Formula; Space group; Functional; Remark; Result; observed
Sc2PbH2; P63/mmc; r2SCAN meta-GGA; -; magnetic moment 0.0 μB/atom; -
NiPdTe₂; R3m, No. 160; r2SCAN meta-GGA; -; calculated band gap 0.0 eV; -
CaPb₂Bi₂Sb₂; R3̄m, No. 166; r²SCAN with spin-orbit coupling; -; inversion energy by r2SCAN (negative if inverted) -1.27 eV; -
LiGaH₄; I4̄2m, No. 121; r²SCAN+rVV10; -; bulk modulus 20 GPa; -
Rb2NaSbCl6; Fm-3m; r²SCAN+rVV10, calibrated; -; isomer shift of ¹²¹Sb -11.07 mm/s; -
LaCd₂SbO₆; Pc, No. 7; r2SCAN meta-GGA; -; formation energy -2.1 eV/atom; -
LuOI; P4/nmm; r²SCAN+D4; -; formation energy -2.9 eV/atom; -
NiTaTe₅; Cmcm, No. 63; r²SCAN+rVV10; -; formation energy -0.3 eV/atom; -
SrWO4; P4/nbm; r2SCAN meta-GGA; -; formation energy -2.8 eV/atom; SrWO4 (I41/a): formation enthalpy = -1639 kJ/mol (298 K, Barin's thermochemical tables)
RbCaSb; P4/nmm, No. 129; r2SCAN meta-GGA; -; electron effective mass 0.58 m_e; -
Sc₂CO; P4/mmm, No. 123; phonons alone in r²SCAN, at 300 K; -; mean free path of electrons at 300 K in r2SCAN 24.4 nm; -
MgScAlO₄; R3m, No. 160; r2SCAN meta-GGA; without LO-TO splitting; highest zone-center phonon 732 cm-1; MgScAlO4 (alloy, R-3m): highest zone-centre phonon = 840 cm⁻¹ (polarised Raman scattering)
Ruddlesden–Popper Ba₃Zr₂O₇; -; r2SCAN meta-GGA; -; static dielectric constant 38; -
AlCl3; P63/mmc; r²SCAN+rVV10; -; volume 27 Å³/atom; AlCl3 (C2/m): volume = 22.09 Å³/atom (diffraction)
MgHgCd; Pnma; r2SCAN meta-GGA; -; "width of the hyperbolic range of photon energy 0.00 eV; chroma C* 0.00; lightness L* 93; redness a* 0.00; yellowness b* 0.00; least plasma energy over polarisations 7.21 eV"; -
BiOF; Pnma, No. 62; r²SCAN+rVV10; -; calculated least direct gap 3.89 eV; BiOF (P4/nmm): band gap = 3.4 eV
Mo2CuBe3; Cmcm; r2SCAN meta-GGA; -; formation energy -0.2 eV/atom; -
Cs3CoO4; Fmm2; r²SCAN+U; -; formation energy -1.3 eV/atom; -
AgHgPS₄; Pc, No. 7; r2SCAN meta-GGA; -; "density 4.97 g/cm³; energy above competing phases -5 meV/atom; cohesive energy 2.92 eV/atom"; -
RaHgTeS; Cmc2₁, No. 36; an optimally tuned hybrid with spin-orbit coupling; -; calculated band gap 1.5 eV; -
AgSbP2Se6; P21; r2SCAN meta-GGA; -; volume 26 Å³/atom; -
VPt3; Pm-3m; r2SCAN meta-GGA; -; "spin polarisation of the current 47 %; lowest plasma frequency of any direction 4.63 eV; highest plasma frequency of any direction 4.63 eV; resistivity times mean free path 9.4 10⁻¹⁶ Ω m²; resistivity times mean free path, along the best axis 9.4 10⁻¹⁶ Ω m²; resistivity times mean free path, along the worst axis 9.4 10⁻¹⁶ Ω m²"; -
Ta₂Se; P4/nmm, No. 129; r2SCAN meta-GGA; -; "density 12.50 g/cm³; cohesive energy 6.67 eV/atom; states at Fermi level 0.679 per eV per atom"; -
NaCuZnTe2; P3m1; r²SCAN+rVV10; -; volume 24 Å³/atom; -